When monoclinic Y2TaNbO8 (space group C2, #5) (under uniaxial strain of +1.2% in the [100] direction) is calculated with PBEsol, the lattice constant a is 7.043 Å, the lattice constant b is 10.88 Å, the lattice constant c is 5.064 Å, the density is 6.616 g/cm³, the mean distance to the nearest neighbour is 1.960 Å and the shortest distance from Nb to its first shell of neighbours is 1.853 Å.
When cubic TaWCo6 (space group Fm-3m, #225) is calculated with MACE-MPA-0 (machine-learned potential), the bulk modulus is 237 GPa.
When monoclinic In6N5Sb (space group Cm, #8) is calculated with PBE (remark: doubtful), the density of states within about 0.4 eV of the Fermi level is 0.103 states/eV per atom.
We ran PET-MAD-S 1.6 (machine-learned potential) on rhombohedral MgHgZn3S5 (space group R3m, #160) and found that its bulk modulus is 66 GPa.
When SrMnSbF (space group P4/nmm) (+0.75% biaxial strain in the (001) plane) is calculated with PBE, the computed band gap is 0.57 eV.
We ran rev-vdW-DF2 on trigonal Pb4C3Ge (space group P3m1, #156) and found that its density of states within about 0.2 eV of the Fermi level is 0.321 states/eV per atom.
We ran PBE on hexagonal FeS (space group P6_3/mmc, #194) and found that its computed band gap is 0.00 eV. When FeS (P-62c) is measured, the band gap is 0.1 eV (p-type).
When cubic Mg3ZnO4 (space group P-43m, #215) (biaxially strained by -1.5% in the (001) plane) is calculated with HSE06@PBE, the computed smallest direct gap is 4.320 eV.
We ran PBEsol on rhombohedral BaTiO3 and found that its formation energy is -3.19 eV/atom. As measured, BaTiO3 (P4mm) has a formation enthalpy of -1659.8 kJ/mol (298 K).
We ran PBE on monoclinic PdSb2 (space group C2/c, #15) (biaxially strained by -2.4% in the (001) plane) (remark: doubtful: the gap is so narrow that the bands may be crossed or inverted) and found that its computed smallest direct gap is 0.122 eV.
We ran LAK on Ge2ZrSnO6 (space group R3m) (+2% biaxial strain in the (10-10) plane, other dimensions held) and found that its electron effective mass is 0.77 m_e.
We ran LAK on orthorhombic ZrHf3O8 (space group Immm, #71) (lattice parameters set to ZrTi3O8 values) and found that its electron effective mass is 0.74 m_e.
When orthorhombic Pb2InNbO6 (space group Amm2, #38) is calculated with revPBE (remark: doubtful: it includes the strain energy of another functional's geometry), the formation energy is -1.67 eV/atom.
We ran PBE on Co2GaAl (space group P4/mmm) (+1% biaxial strain in the (110) plane) and found that its lowest optical phonon at the zone centre (negative if imaginary) is 171.5 cm⁻¹.
We ran PBE0@PBE on orthorhombic Na2CaSe2 (space group Ibam, #72) and found that its computed smallest direct gap is 3.660 eV.
When Y6GaAlN8 (space group P3m1) (on the lattice of In6GaAlN8) is calculated with PBE, the hole mass (harmonic mean over directions) is 1.353 m_e.
When cubic K3Sb (space group Fm-3m) (at 3 GPa) is calculated with r²SCAN (remark: doubtful), the hole mass (harmonic mean over directions) is 1.000 m_e.
When Ga3Li (space group Pm-3m) (-0.8% biaxial strain in the (111) plane) is calculated with PET-OMAD-S (machine-learned potential), the volume is 15.8 Å³/atom.
When rhombohedral WSTe (space group R3m, #160) is calculated with PBE+D3(BJ), the formation energy is -0.46 eV/atom.
We ran PBEsol on an isolated sheet of WZrS3Se (lattice parameters set to WMoS3Se values) and found that its computed band gap is 0.00 eV.
We ran GW (G₀W₀@PBE) on trigonal InAlP2 (space group P3m1, #156) (lattice parameters set to GaAlP2 values) and found that its computed smallest direct gap is 2.776 eV. In the lab, Al0.5In0.5P (alloy, F-43m) shows a smallest direct gap of 2.69 eV (film, 5 K).
We ran PBE on wurtzite AlSb and found that its bulk modulus is 50 GPa. In experiments on AlSb (F-43m), the bulk modulus is 56 GPa.
When alpha-BeCl2 (space group Ibam, #72) (biaxially strained by +2% in the (100) plane, cell otherwise fixed) is calculated with rVV10, the electron effective mass is 0.42 m_e.
When β-Si3N4 (space group P6_3/m, #176) (biaxially strained by +1.6% in the (0001) plane) is calculated with GFN1-xTB (tight binding), the energy relative to the unstrained cell is 7.341 meV/atom and the mean in-plane stress, positive in tension is 6.365 GPa.
When rhombohedral Li2BiNbO6 (space group R-3, #148) is calculated with HSE06@PBE, the computed band gap is 2.56 eV.
We ran GW (G₀W₀@PBEsol) on trigonal ZnSiN2 (space group P3m1, #156) (under 3 GPa) and found that its computed smallest direct gap is 1.878 eV.
When an isolated sheet of SnGeHf2O6 is calculated with r²SCAN, the hole mass (harmonic mean over directions) is 1.487 m_e.
When vacancy-ordered double perovskite Cs2SnCl6 is calculated with PBE (remark: without LO-TO splitting), the highest zone-center phonon is 280 cm-1. As measured, it has a highest zone-centre phonon of 308 cm⁻¹ (vacancy-ordered double perovskite, powder, Raman spectroscopy).
We ran PBEsol on orthorhombic Mg2Zn3O5 (space group Imm2, #44) (biaxially strained by -1.5% in the (010) plane) and found that its electron effective mass is 0.24 m_e.
We ran SCAN on tetragonal CaCu2Ge2 (space group I4/mmm, #139) (remark: doubtful: it includes the strain energy of another functional's geometry) and found that its formation energy is -0.45 eV/atom.
We ran PET-MAD-S 1.6+D3(BJ) (machine-learned potential) on rhombohedral Na3H6TaO7 (space group R3, #146) (biaxially strained by +0.8% in the (0001) plane) and found that its volume is 9.6 Å³/atom.
When Ni3TeO6 (space group R3) (-2% biaxial strain in the (0001) plane) is calculated with r²SCAN, the strain normal to the (0001) plane is 1.857 %.